DFT results

NbVN2 (space group P3m1, No. 156), P = 3 GPa by r2SCAN => volume 12 Å³ per atom
CdSn2ZnO4 (space group Pmm2), at 6 GPa by r2SCAN+D3(BJ) => volume 15 Å³ per atom
Ta5Al2C3 (space group R-3m), at 8 GPa by PBE => volume 13 Å³ per atom
InCsOS (space group Pmm2, No. 25), P = 4.5 GPa by PBE => volume 25 Å³ per atom
tellurium-I by r2SCAN+D4 => volume 35 Å³ per atom [experimental value: volume = 33.77 Å³/atom (diffraction)]
lithium metathioborate (space group I-42d, No. 122) by PBE => volume 15 Å³ per atom
rock-salt lanthanum monosulfide (space group Fm-3m, No. 225) by vdW-DF-cx => volume 25 Å³ per atom [experimental value: volume = 24.24 Å³/atom (diffraction)]
Ti2AgCu (space group P4mm) by r2SCAN => volume 15 Å³ per atom
SnGe2Se3 (space group P-3m1, No. 164) by PBEsol => volume 24 Å³ per atom
NbTi2N3 (space group P-3m1, No. 164), (0001) biaxial strain, ε = +2.4% by SevenNet-0 (machine-learned potential) => volume 10 Å³ per atom
ordered Sn0.25Ge0.75O2 (space group C2/m, No. 12), +0.5% uniaxial deformation along [001] by PET-OMat-S+D3(BJ) (machine-learned potential) => volume 10 Å³ per atom
PtLi3 (space group Fm-3m, No. 225) by LDA => volume 13 Å³ per atom
Ti5C2N3 (space group R-3m, No. 166), (0001) biaxial strain, ε = -1% by MS2 => volume 10 Å³ per atom
6H-zinc sulfide, -3% uniaxial deformation along [0001] by Stillinger-Weber (force field) => volume 20 Å³ per atom [experimental value: unstrained ZnS (10-layer polytype, P63mc): volume = 19.76 Å³/atom (diffraction)]
hexagonal close-packed lutetium by PBEsol => volume 28 Å³ per atom [experimental value: volume = 29.50 Å³/atom (diffraction)]
copper diselenite (space group C2/c, No. 15), (010) biaxial strain, ε = -0.75% by r2SCAN+D3(BJ) (remark: not the ground state) => volume 13 Å³ per atom [experimental value: unstrained CuSe2O5 (C2/c): volume = 13.97 Å³/atom (292 K, diffraction)]